* orthorhombic Nb2Ge [Pnma], elements: metals: r²SCAN minimum site-exchange energy of two unlike atoms 4.21 eV
* orthorhombic Ge2ON2 [Imm2], hydrogen at an interstitial site: the study of a defect in HSE06 (with r2SCAN+rVV10's lattice and size correction) HSE06 donor level of H_i below the conduction band minimum 0.55 eV, E_A − E_VBM of the defect (HSE06) 3.83 eV, deepest defect level from the nearest band edge (HSE06) 0.55 eV, HSE06 ΔE_form(H_i, q = +1) at the top of the valence band with the chemical potential taken from H2 gas -1.82 eV
* hexagonal MgMoN2 [P6_3/mmc]: the study of doping limits (r2SCAN, against HSE06's band edges) E_F − E_V at the p-type doping limit -2.24 eV, n-type Fermi-level pinning position below the conduction band edge -0.33 eV
* orthorhombic FeCo2B3 [Pnma], isolated Cu solute atom: r²SCAN dissolution energy of copper 0.27 eV, solution energy of Cu referenced to its chemical potential at saturation 0.27 eV, Cu solute misfit volume ΔV 0.5 Å3, enthalpy of solution at saturation relative to that from the pure element 0.00 eV
* In7AsP6 [I-4m2]: r2SCAN+rVV10 magnetic moment per atom 0.00 μB/atom
* NiCuAu6In [P1]: r²SCAN elastic shear modulus 21 GPa, Young's modulus E 61 GPa
* LiSc3Zn4 [Im-3m]: r²SCAN volume per atom 17.9 Å^3/atom
* monoclinic CuTi5TaO13 [Cm], (0 1 0) surface plane: r²SCAN surface energy per unit area 0.79 J m-2
* monoclinic Bi9Te13 [Cm]: r2SCAN+rVV10 magnetic moment per atom 0.00 μB/atom
* tetragonal ZrNi4As2 [P4_2/mnm], pH: 7: a Pourbaix diagram (r2SCAN, with tabulated energies of ions and oxides) thermodynamic driving force for aqueous decomposition at pH 7 and a potential of 1.23 V 3.89 eV per atom, fraction of non-O, non-H atoms dissolved or released as gas at pH 7 and 1.23 V 14 %, volume of oxygen-bearing solid decomposition products relative to the original volume at 1.23 V and pH 7 3.7
* Sc2SeS [R-3m]: r²SCAN calculated energy band gap 0.00 eV
* tetragonal BaMgI4 [I4_1/a], (1 2 1) surface plane: r2SCAN+rVV10 surface energy per unit area 0.27 J m-2
* tetragonal Mn2FeOs2Ir [P4/mmm]: r²SCAN compression modulus 244 GPa
* tetragonal Ni3Al2 [I4/mmm]: r²SCAN elastic shear modulus 65 GPa, Young's modulus E 174 GPa
* CsIn2SbTe2 [P-4m2]: r2SCAN+rVV10 formation energy -0.65 eV per atom
* Ni2TaSi [P63/mmc], (10-10) surface, no spin: PBEsol electron work function 5.15 eV
* hexagonal La3Ge5 [P-62c]: r2SCAN, from the Fermi surface ⟨ω_p⟩ 2.49 eV
* rhombohedral LaMgSiPS6 [R3]: a fit to the RPA's screening (on r2SCAN's bands) inverse screening length μ 1.23 Å⁻¹
* tetragonal CuGaGeTe4 [I-4]: r2SCAN+rVV10 magnetic moment per atom 0.00 μB/atom
* orthorhombic BeTiN2 [Pna2_1], (0 1 1) surface plane: r²SCAN surface energy per unit area 1.80 J m-2
* triclinic Ge7SbO15F [P1]: HSE06 magnetic moment per atom 0.00 μB/atom
* orthorhombic CsGa3Te4 [Pbam]: HSE06 calculated energy band gap 1.46 eV
* triclinic Ca6VMo5O24 [P-1]: r2SCAN+U (remark: the magnetic order is undecided) maximum local moment m_max 0.62 μB, magnetisation μ_0M 0.03 T, ferromagnetic stabilization energy relative to the lowest competing magnetic order 0.0 meV per magnetic atom
* tetragonal La2Ir [I4/mmm], NM calculation: r2SCAN+rVV10 volume per atom 30.0 Å^3/atom
* delafossite AgScO2 [R-3m]: HSE06 magnetic moment per atom 0.00 μB/atom
* SrCa2AlO4F [I4/mcm]: an estimate of Ce³⁺'s light (PBEsol ΔSCF and a learned potential's force constants) estimated Stokes shift for trivalent cerium 0.19 eV, estimated FWHM of each of the two Ce³⁺ emission bands at room temperature 177 meV
* Cu4WO5 [I4]: r2SCAN+U+rVV10 calculated energy band gap 1.26 eV
* D022 TaGa3: r2SCAN+rVV10 ρ 10.52 g cm⁻³, formation energy with respect to competing phases 2 meV per atom, crystal binding energy relative to isolated atoms 4.58 eV per atom, density of states at the Fermi level 0.16 per eV per atom
* orthorhombic Pd5Au4Sn [Cmmm], (0 0 1) surface plane: PBEsol surface energy per unit area 1.50 J m-2
* hexagonal scandium oxysulfide (Sc2O2S) [P6_3/mmc]: HSE06 calculated energy band gap 3.19 eV
* Nb3P2N2 [P-6m2], (0001) surface, slab: large: BEEF-vdW, on RPBE's structures E_ads of CO (BEEF-vdW) -1.15 eV
* monoclinic FrLiAl4Sb2Te4 [C2]: r2SCAN+D4 ρ 4.62 g cm⁻³, formation energy with respect to competing phases 20 meV per atom